Crystal  Symmetry  Case  lab value  Functional  Result
Li$_{2}$CaMgCl$_{6}$  #146  -  -  HSE06  computed maximum gap around the Fermi energy 6.990 eV; computed energy separation between the highest filled and lowest empty states 6.990 eV
anatase (titanium(IV) oxide)  -  H substitutional on O (H$_{O}$), substituted fraction x = 1/20  undoped TiO2 (anatase, I41/amd): band gap = 3.2 eV  PBEsol  computed maximum gap around the Fermi energy 2.263 eV; computed energy separation between the highest filled and lowest empty states 0.000 eV
La$_{2}$BiFeO$_{6}$  #146  neutral Bi antisite on the La site (Bi$_{La}$) (site 2 of 2), 30-atom supercell  -  DD-RSH-CAM  computed maximum gap around the Fermi energy 4.007 eV; computed energy separation between the highest filled and lowest empty states 4.007 eV; total spin moment m$_{s}$ of the cell 15 μB; largest single-site spin moment (m$_{max}$) 4.411 μB
RhFeNi$_{2}$O$_{6}$  #146  neutral Fe antisite on the Rh site (Fe$_{Rh}$), 40-atom supercell  -  HSE06  computed maximum gap around the Fermi energy 1.004 eV; computed energy separation between the highest filled and lowest empty states 0.369 eV; total spin moment m$_{s}$ of the cell 33 μB; largest single-site spin moment (m$_{max}$) 4.135 μB